{"compound": "Au17Ba2", "space_group": "R-3m, #166", "system": "non-spin-polarized", "method": "r2SCAN+rVV10", "formation energy per atom [eV per atom]": -0.3}
{"compound": "Zr6In2N", "space_group": "Fm-3m", "system": "(211) surface", "method": "r²SCAN", "E_vac − EF [eV]": 3.7}
{"compound": "Bi4SnNa5", "space_group": "P4/mmm, #123", "method": "r2SCAN+rVV10", "G-modulus [GPa]": 17, "elastic modulus [GPa]": 43}
{"compound": "ε-FeSi", "space_group": "P213", "method": "HISS", "calculated bandgap energy Eg from HISS [eV]": 0.00, "expt.": "band gap 0.06 eV (ε, B20)"}
{"compound": "half-Heusler IrZrSb", "system": "(3 3 1) surface plane", "method": "r²SCAN", "remark": "may be polar", "surface energy σ [J m-2]": 1.9}
{"compound": "Ge4Se9", "space_group": "Pca2_1, #29", "system": "Sb at the Ge position", "method": "the study of a defect (r2SCAN+rVV10, along one configuration coordinate)", "full width at half-maximum (FWHM) of the defect-related PL band at 300 K [eV]": 0.40, "Huang–Rhys parameter S of the defect center": 28.7}
{"compound": "Sc5Sn", "space_group": "Cmmm", "method": "r²SCAN", "formation energy per atom [eV per atom]": -0.3}
{"compound": "Cu2SnBr6", "space_group": "R-3", "method": "r2SCAN+rVV10", "B0 [GPa]": 21}
{"compound": "GaY5Se5", "space_group": "C2/m, #12", "method": "r²SCAN", "G-modulus [GPa]": 40, "elastic modulus [GPa]": 98}
{"compound": "cerium tetraboride", "space_group": "P4/mbm, #127", "method": "GGA-PBEsol", "G-modulus [GPa]": 176, "elastic modulus [GPa]": 404}
{"compound": "YLiSi", "space_group": "P-62m, #189", "method": "r²SCAN", "G-modulus [GPa]": 52, "elastic modulus [GPa]": 122}
{"compound": "Pd3Ca2Ge", "space_group": "R-3m, #166", "system": "(01-12) surface plane", "method": "r²SCAN", "E_vac − EF [eV]": 3.5}
{"compound": "α-iron disilicide", "system": "isolated Pd solute atom", "method": "r²SCAN", "dilute heat of solution of Pd [eV]": 0.32, "dissolution energy of palladium at saturation [eV]": 1.30, "relaxation volume of the Pd solute [Å^3]": 4.3}
{"compound": "Al2CdGeN4", "space_group": "I-42m, #121", "method": "r²SCAN", "mean atomic volume [A^3/atom]": 12}
{"compound": "Al2Cu9La3", "space_group": "Immm, #71", "method": "r2SCAN, from the Fermi surface", "average plasma frequency [eV]": 3.48}
{"compound": "orthorhombic YMnO3", "space_group": "Pnma", "method": "r²SCAN", "calculated bandgap energy [eV]": 0.9, "expt.": "YMnO3 (P63cm): optical gap 1.35 eV (powder, absorption edge)"}
{"compound": "CuAg16Ca7Te16", "space_group": "Cm, #8", "method": "HSEsol", "mean atomic volume [A^3/atom]": 26}
{"compound": "Pt4La5", "space_group": "C2/m, #12", "method": "r²SCAN", "net magnetization [μ_B/atom]": 0.0}
{"compound": "SnHgCuAgTe4", "space_group": "I-4, #82", "system": "neutral Te-site vacancy", "method": "r²SCAN", "vacancy-induced Δμ_tot [μB]": 0.00}
{"compound": "Y2GaSn", "space_group": "P21/m", "method": "r2SCAN+rVV10", "formation energy per atom [eV per atom]": -0.9}
{"compound": "UNi2Si3", "space_group": "I4/mmm", "method": "r²SCAN", "crystallographic density Dx [g/cm^3]": 8.07, "energy relative to competing phases [meV per atom]": 45, "E_coh [eV per atom]": 5.36, "Fermi-level density of states [per eV per atom]": 0.55}
{"compound": "lutetium sulfide", "space_group": "Fddd, #70", "system": "(1 0 0) surface plane", "method": "r²SCAN", "ionization potential (IP) [eV]": 5.6}
{"compound": "InNb6Ta", "space_group": "R-3m, #166", "method": "r²SCAN", "net magnetization [μ_B/atom]": 0.0}
{"compound": "ZnRh3Sr2", "space_group": "R-3m, #166", "system": "(0001) surface plane", "method": "RPA, on RPBE's structures", "CO adsorption energy (RPA) [eV]": -2.94}